1. Tl2Ba2Te3 (I213): r2SCAN+rVV10 shear modulus G 8 GPa, elastic modulus (E) 22 GPa
2. BaCaCuGaO3Se (P4/nmm): HSE06+D3 theoretical bandgap 1.94 eV
3. CsPr5Ru9Ir3Si10Bi2 (Pmm2): r²SCAN (remark: 4f moments left out) net spin moment 0.00 μB per atom
4. Rh-Nb-Sn compound Rh2NbSn (I4/mmm): r²SCAN density ρ 10.75 g/cm³, energy relative to competing phases 65 meV per atom, cohesive energy (E_coh) 5.64 eV/atom, D(EF) 0.56 per eV per atom
5. ScZr3C3Br2 (P2/m), (001) surface: GGA-PBEsol WF 4.44 eV
6. SrAlSiN3 (Cc): PBEsol ΔSCF, scaled to measurement estimated energy of the first Ce³⁺ 4f–5d absorption band 2.94 eV
7. MoO3 (P63/m): r2SCAN+U incompressibility 42 GPa
8. Ti2Ga2O (R-3m), (01-15) surface: r²SCAN WF 3.57 eV
9. TlO(OH) (Cmc21): r2SCAN+rVV10 density ρ 8.08 g/cm³, energy relative to competing phases 30 meV per atom, cohesive energy (E_coh) 3.51 eV/atom
10. GeSiB5 (P21/c), (100) surface: r²SCAN surface formation energy 2.18 J m⁻²
11. Mg-Pt-In compound Mg2PtIn (P63/mmc), (0001) surface: r²SCAN WF 3.32 eV
12. Mg3GaN (Pm-3m), (210) surface: r2SCAN+rVV10 surface formation energy 1.30 J m⁻²
13. TeSe5 (C2), (110) surface: r2SCAN+rVV10 surface formation energy 0.21 J m⁻²
14. terbium molybdenum silicide (TbMoSi) (Pmmn): GGA-PBEsol mean atomic volume 18.9 Å^3/atom
15. Sc7B2N5H2 (P3m1): r²SCAN density ρ 3.98 g/cm³, energy relative to competing phases 53 meV per atom, cohesive energy (E_coh) 5.94 eV/atom, D(EF) 0.18 per eV per atom
16. Bi2HgO4 (C2/m): r2SCAN+rVV10 net spin moment 0.00 μB per atom
17. CdSb2O6 (P42/mnm): r²SCAN density ρ 6.80 g/cm³, energy relative to competing phases 48 meV per atom, cohesive energy (E_coh) 4.07 eV/atom
18. ErAgSe2 (P212121): r²SCAN (remark: 4f moments left out) net spin moment 0.00 μB per atom
19. rock salt lanthanum monotelluride (Fm-3m), (100) surface: r2SCAN+rVV10 WF 2.86 eV
20. vanadium gallium germanide (VGaGe) (Fdd2): r2SCAN+rVV10 net spin moment 0.00 μB per atom
21. Ba4GeO3 (P21/m): r²SCAN density ρ 5.73 g/cm³, energy relative to competing phases 34 meV per atom, cohesive energy (E_coh) 4.78 eV/atom, D(EF) 0.18 per eV per atom
22. ZnHfTeO6 (P312): r²SCAN net spin moment 0.00 μB per atom
23. RbAu (rubidium auride) (Cmcm): HSE theoretical direct band gap 0.34 eV, theoretical energy gap including spin-orbit interaction 0.31 eV
24. potassium aluminum titanium nitride (KAlTi2N4) (R-3m): r2SCAN+rVV10 net spin moment 0.00 μB per atom